Computed values

When zircon (ZrSiO4) is calculated with vdW-DF-cx, the elastic constant C33 is 460 GPa, the elastic constant C44 is 105 GPa and the elastic constant C66 is 45.8 GPa. In experiments on it, the C33 is 490 GPa (zircon), the C44 is 113.6 GPa (zircon, single crystal, set iii of three) and the C66 is 49 GPa (single crystal, 295 K, adiabatic).